r2SCAN run on LaIrPtP2 (P4/nmm) finished: permittivity at 633 nm (ε1) = 3.1, permittivity at 633 nm (ε2) = 11
r2SCAN run on CuSeO3·2H2O (P212121) finished: volume = 10.1 Å³/atom; vs lab value: volume = 10.24 Å³/atom (diffraction)
r2SCAN run on InAu4Cu3 (I4/mmm) (remark: metallic, and in good metals electrons carry most of the heat) finished: bulk over shear modulus = 6.58, longitudinal sound speed = 3.43 km/s, transverse sound speed = 1.22 km/s, mean sound speed = 1.39 km/s, Debye temperature = 165 K, minimum lattice thermal conductivity = 0.52 W/(m K)
r2SCAN run on In3Rh2Ca (Cmcm) finished: reflectance (450 nm) = 42 %, reflectance (550 nm) = 48 %, reflectance (633 nm) = 54 %, reflectance (650 nm) = 54 %
HSE06 run on AuAgF2 (R-3m) finished: theoretical least direct gap = 2.29 eV, theoretical band gap with spin-orbit coupling = 0.35 eV, theoretical least direct gap with spin-orbit coupling = 2.08 eV
r2SCAN run on HfRh (Pnma) finished: volume = 17.6 Å³/atom; vs lab value: HfRh (Pm-3m): volume = 16.80 Å³/atom (diffraction)
r2SCAN run on YCuIn (P-62m) finished: field gradient Vzz (Y) = -2.88 ×10²¹ V/m², field gradient's asymmetry (Y) = 0.55, field gradient Vzz (In) = -6.75 ×10²¹ V/m², field gradient's asymmetry (In) = 0.06, quadrupole coupling size (In) = 126 MHz, highest NQR line (In) = 21.0 MHz
r2SCAN run on Ti3CTe3 (P21/m) finished: theoretical band gap with spin-orbit coupling = 0.00 eV
r2SCAN run on TlNaN (C2/m) finished: states at the Fermi level per eV per atom of its element (Tl 6s) = 0.10, states at the Fermi level per eV per atom of its element (Tl 6p) = 0.39, states at the Fermi level per eV per atom of its element (N 2p) = 0.39
r2SCAN run on ZnSiO3 (Ibam) finished: electron mass (along c) = 0.43 m_e, electron mass (along a) = 0.46 m_e, electron mass (along b) = 0.47 m_e
r2SCAN run on Ga2Au2La (P4/nmm) finished: elastic constant (C11) = 156 GPa, elastic constant (C12) = 55.9 GPa, elastic constant (C13) = 89.1 GPa, elastic constant (C33) = 136 GPa, elastic constant (C44) = 42.3 GPa, elastic constant (C66) = 24.2 GPa
r2SCAN run on WScC2 (P6_3/mmc) finished: electrons per atom (filled shells, Sc 3d) = 1.9, electrons per atom (filled shells, W 5d) = 4.6, electrons per atom (filled shells, C 2p) = 3.3, band centre from the Fermi level (filled shells, C 2p) = -3.36 eV
r2SCAN run on Ga2ZrY2 (P4/mbm) finished: net moment = 0.00 μB/atom
r2SCAN run on Hf3ScY2N6 (C2/m) finished: absorption of a small sphere in water (400 to 700 nm) = 45 μm²/μm³, absorption of a small sphere in water (700 to 1350 nm) = 2.7 μm²/μm³
r2SCAN run on CaZnOSe (Pnma) finished: mean electron mass = 0.26 m_e
r2SCAN run on CoMnSi2 (P2_1) finished: elastic constant (C46) = 15.8 GPa
r2SCAN run on Al3CuPd4La2 (P-4m2) finished: interband ε2 (3 eV) = 6.7, interband ε2 (5 eV) = 5.4
r2SCAN run on NiCaSi2 (P6_3/mmc) finished: interband ε2 (3 eV) = 9.6, interband ε2 (5 eV) = 9.2
r2SCAN run on CaCN2 (Pnma) finished: energy of formation = -1.02 eV/atom; vs lab value: CaCN2 (R-3m): formation enthalpy = -352 kJ/mol (298 K)
r²SCAN+U run on MnCs2SiO4 (Cmc2_1) finished: mean Bader charge (Cs) = 0.85 e, mean Bader charge (Mn) = 1.45 e, mean Bader charge (Si) = 3.29 e, mean Bader charge (O) = -1.61 e
HSE06 run on HgK2Cs3F9 (P-3m1) finished: sizes of the largest moments within atomic spheres (Hg) = 0.59 μB, sizes of the largest moments within atomic spheres (F) = 0.24 μB
r²SCAN+rVV10 run on LiB2N2H11 (P2_1/c) finished: elastic constant (C11) = 33.4 GPa, elastic constant (C12) = 9.1 GPa, elastic constant (C13) = 10.9 GPa, elastic constant (C22) = 25.8 GPa, elastic constant (C23) = 3.5 GPa, elastic constant (C33) = 36.8 GPa
r2SCAN run on ReMo4V5 (P4/mmm) finished: wavelength (dip in reflectance) = 440 nm, reflectance (dip in reflectance) = 54 %
r²SCAN+rVV10 shifted to the HSE06 gap run on C11H10O4 (P-1) finished: refractive index at long wavelengths = 1.74, electronic permittivity = 3.02, refractive index at 589 nm = 1.78, birefringence at long wavelengths = 0.284, birefringence at 589 nm = 0.321, Abbe number = 22
r2SCAN run on In2Rh3Nb2 (R-3m) finished: plasma frequency = 2.48 eV, rms Fermi velocity = 3.69 ×10⁵ m/s, resistivity times mean free path = 32.8 ×10⁻¹⁶ Ω m², lowest plasma frequency = 2.31 eV, highest plasma frequency = 2.78 eV, resistivity times mean free path along best axis = 26.0 ×10⁻¹⁶ Ω m²
r²SCAN+rVV10 shifted to the HSE06 gap run on ULa3Rb4Te8 (R-3m) finished: refractive index at long wavelengths = 2.36, electronic permittivity = 5.59, refractive index at 589 nm = 2.39, birefringence at long wavelengths = 0.166, birefringence at 589 nm = 0.085, onset of direct absorption at 1 per μm = 1.46 eV
r²SCAN+rVV10 run on Bi4BaO6Cl2 (I4/mmm) finished: reflectance (450 nm) = 20 %, reflectance (550 nm) = 19 %, reflectance (633 nm) = 19 %, reflectance (650 nm) = 19 %
r2SCAN run on Cu4EuAs2 (R-3m) finished: interband ε2 (0.5 eV) = 23, interband ε2 (0.75 eV) = 20, interband ε2 (1 eV) = 11, interband ε2 (1.25 eV) = 8.3, interband ε2 (1.5 eV) = 10, interband ε2 (2 eV) = 17
r²SCAN+rVV10 run on InMgLiBr6 (P-31c) finished: field gradient Vzz (Li) = -0.022 ×10²¹ V/m², field gradient's asymmetry (Li) = 0.00, quadrupole coupling size (Li) = 0.021 MHz, highest NQR line (Li) = 0.011 MHz, field gradient Vzz (Mg) = 0.028 ×10²¹ V/m², field gradient's asymmetry (Mg) = 0.00
r²SCAN+rVV10 run on Y8Ga3Te4S (R-3m) finished: wavelength (dip in reflectance) = 530 nm, reflectance (dip in reflectance) = 31 %
r2SCAN run on IrCo5Zr6 (Cmmm) finished: magnetisation = 0.34 T, spin polarisation at Fermi level = 55 %
r2SCAN run on CuAg2Ga8 (Immm) finished: states at the Fermi level per eV per atom of its element (Cu 3d) = 0.088, states at the Fermi level per eV per atom of its element (Ag 4d) = 0.064, states at the Fermi level per eV per atom of its element (Ga 4s) = 0.084, states at the Fermi level per eV per atom of its element (Ga 4p) = 0.27